1T-VSe2 (P-3m1) by r2SCAN+rVV10 => E_f -0.84 eV/atom
BaWN3 (P21/c, #14) by DFT (r2SCAN) => E_f -0.79 eV/atom
ZrTi5N6 (C2/m, #12) by DFT (r2SCAN) => bulk modulus 284 GPa
CaTm2Ge4O12 (P4/nbm, #125) by hybrid DFT (HSE06) => density 5.69 g/cm3, E_hull (compound itself excluded from the hull) 28 meV atom⁻¹
ScMgGa2 (P4/mmm, #123) by RPBE => H adsorption energy (RPBE) -0.16 eV
Nb10C7 (C2/m, #12), point defect V(C)×, C-rich by DFT (r2SCAN) => E_f 1.54 eV
scandium sesquisulfide (Sc2S3) (Fddd, #70), point defect Mg(Sc) by r2SCAN, against HSE06's band edges => donor depth below Ec 1.80 eV, EA − EV 0.20 eV, deepest defect transition level, from the nearer of the VBM and CBM 0.20 eV, defect emission peak energy 1.24 eV, defect capture barrier Eb (classical) 0.71 eV
AgPS (I-4, #82), (3 1 0)-oriented surface by r2SCAN+rVV10 (remark: perhaps lowered by a distortion) => surface energy per unit area 0.28 J m⁻²
D023 MnPd3 (I4/mmm, #139) by DFT (r2SCAN) => average volume per atom 14.9 Å^3/atom; vs experiment: volume 14.83 Å³/atom (diffraction)
Fe6Ge5 (C2/m, #12), (1 1 1)-oriented surface, slab: large by DFT (r2SCAN) => O adsorption energy (r2SCAN) 0.096 eV
TiV7 (R-3m) by DFT-PBEsol => average volume per atom 13.3 Å^3/atom
LaHSiO3 (P-62c, #190) by r2SCAN+U, at the ground state's structure => estimated energy separation from the Ce³⁺ 5d state to the conduction band minimum 0.56 eV